Calculated properties

At the the Wannier-Mott model (on r2SCAN's masses and permittivity) level, AuAlS2 (space group I-42d, no. 122) shows an a_exc (Wannier-Mott) of 23.4 Å and a Wannier-Mott exciton binding energy of 0.046 eV. At the DFT-r2SCAN level, CaZnGeH (space group P4/nmm, no. 129) shows a net spin moment of 0.00 Bohr magnetons per atom. According to the Hubbard-I limit (on PBEsol, with multiplets scaled to measurement), YbCu2Ge2 (space group I4/mmm, no. 139) has a valence state of the f-block ion (Hubbard-I limit) of 3 and an energy to transfer an electron from the valence band to the f shell (Hubbard-I) of 0.1 eV. According to DFT-r2SCAN, CrV4CN4 (space group Amm2, no. 38) has a cell volume per atom of 8.4 A^3/atom. At the DFT-PBE level, NbVRe2 (space group Fm-3m, no. 225) shows a mass per unit volume of 14.07 g/cm^3, a decomposition energy (negative if stable) of -15 meV/atom, a cohesive energy of 7.28 eV atom⁻¹ and a density of states at the Fermi level of 0.37 per eV per atom. According to r2SCAN+rVV10, CaHCl (space group P63/mmc) has a net spin moment of 0.00 Bohr magnetons per atom. According to r2SCAN+rVV10, Lu3Br8 (space group P-3m1, no. 164) has a cell volume per atom of 30.5 A^3/atom. According to DFT-r2SCAN, NaZr3TiN5 (space group C2/m) has a formation enthalpy of -1.71 eV atom⁻¹. At the DFT-r2SCAN level, germanium dibromide (GeBr2) (space group Pbcn, no. 60) shows a highest hole effective mass in any crystal direction of 0.92 m0, a valence-band DOS effective mass of 0.55 m0, a splitting between the top two valence bands at the VBM of 0.66 eV and a minimum energy spacing between the highest and second-highest valence bands near the band edge of 0.56 eV. At the DFT-r2SCAN level, CaW2O6 (space group R32) shows a current spin polarization P (majority minus minority) of 0.0 %, a lowest plasma frequency ω_p along any direction of 5.38 eV, a largest principal plasma frequency of 5.47 eV, a ρλ product of 13.6 10⁻¹⁶ Ω m², a ρ_0λ along the optimal transport axis of 13.2 10⁻¹⁶ Ω m² and a highest ρλ among the transport axes of 13.7 10⁻¹⁶ Ω m². According to DFT-r2SCAN, Ti3Mo2Si3C (space group P6_3/mcm, no. 193) has a cell volume per atom of 13.5 A^3/atom. According to DFT-r2SCAN, Sr3Au2Te2 (space group R-3m, no. 166) has a net spin moment of 0.00 Bohr magnetons per atom. At the r2SCAN+rVV10 level, CsMgCl3 (space group P63/mmc) shows a cell volume per atom of 27.4 A^3/atom. At the DFT-r2SCAN level, LuAg4 (space group I4/m, no. 87) shows a net spin moment of 0.00 Bohr magnetons per atom. According to DFT-r2SCAN, KLi2P2 (space group I4/mmm, no. 139) has a highest Γ-point phonon frequency without LO–TO splitting of 484 1/cm, a lowest optical phonon frequency of 136 1/cm and an RMS phonon frequency of 261 1/cm. According to DFT-r2SCAN, barium hafnium sulfide (BaHfS3) (space group Pnma, no. 62) has a cell volume per atom of 24.5 A^3/atom.